Calculated properties

Calculations on TiGd2N3 (space group Immm) (-2% biaxial strain in the (100) plane) with PBEsol yield a V/N of 12.5 Å^3/atom.

Calculations on TiZrO4 (space group P-4m2) (at 6 GPa) with PET-MAD-S 1.6 (machine-learned potential) yield a V/N of 10.3 Å^3/atom.

Calculations on Sn8AuCo (space group C222) (-3% uniaxial strain along [100]) with PBE yield a V/N of 24.7 Å^3/atom.

Calculations on Ca2CdSnCl8 (space group P4mm) (at 1.5 GPa) with LDA yield a V/N of 24.5 Å^3/atom.

Calculations on InSc5N6 (space group P2/m) with PET-MAD-S 1.6 (machine-learned potential) yield a V/N of 11.5 Å^3/atom.

With PBE, we obtain for TiSiC2 (space group P3m1) a V/N of 11.8 Å^3/atom.

Calculations on MoPdTe4 (space group P-3m1) (at 1 GPa) with LDA yield a V/N of 24.1 Å^3/atom.

With PBE, we obtain for AlNiCu2 (space group F-43m) a V/N of 12.1 Å^3/atom.

Calculations on Ni2PdCoSi8 (space group Cm) with PET-OMat-S (machine-learned potential) yield a V/N of 13.8 Å^3/atom.

Calculations on In2Ga2Al3P7 (space group I-4m2) (-1% uniaxial strain along [001]) with SevenNet-l3i5 (machine-learned potential) yield a V/N of 22.3 Å^3/atom.

Calculations on NaCl-type HfO with PBEsol yield a V/N of 11.4 Å^3/atom.

In the lab, Ta (P-421m) shows a volume of 18.41 Å³/atom (diffraction). With PBE, we obtain for hcp Ta (space group P63/mmc) a V/N of 18.7 Å^3/atom.

With PET-OMat-S (machine-learned potential), we obtain for Hf5SiN8 (space group I-4) a V/N of 13.2 Å^3/atom.

With PBEsol+D3, we obtain for Ga2InP3 (space group P63mc) a V/N of 21.9 Å^3/atom.

With MACE-MPA-0 (machine-learned potential), we obtain for FeZnO2 (space group P4/mmm) a V/N of 11.2 Å^3/atom.

Calculations on Ni6FeMn (space group P4/mmm) (+1.5% biaxial strain in the (001) plane) with MEAM (force field) yield a V/N of 11.4 Å^3/atom.

Calculations on Ta3Hf3BC5 (space group Cm) (+0.8% biaxial strain in the (001) plane) with PET-OMat-S (machine-learned potential) yield a V/N of 12.1 Å^3/atom.

With PET-OMat-S (machine-learned potential), we obtain for CuAu-ordered Ga2AsSb (space group P-4m2) a V/N of 26.9 Å^3/atom.

Calculations on Pb4SSe2Te (space group Cm) with MACE-MPA-0 (machine-learned potential) yield a V/N of 30.8 Å^3/atom.

With MACE-MPA-0 (machine-learned potential), we obtain for Al4CuRh (space group I422) (+2% uniaxial strain along [110]) a V/N of 15.4 Å^3/atom.

When unstrained Nb2O5 (C2/c) is measured, the volume is 11.91 Å³/atom (diffraction). Calculations on Nb2O5 (space group Pmmn) (+0.75% biaxial strain in the (010) plane) with LDA yield a V/N of 13.7 Å^3/atom.

Calculations on GeSi2 (space group P3m1) with PW91 yield a V/N of 21.9 Å^3/atom.

Calculations on PtCo2RuSi8 (space group R3m) (-1% biaxial strain in the (0001) plane) with SevenNet-0 (machine-learned potential) yield a V/N of 14.1 Å^3/atom.

In the lab, LiIO3 (P63) shows a volume of 13.44 Å³/atom (diffraction). With PBEsol, we obtain for hexagonal LiIO3 a V/N of 12.8 Å^3/atom.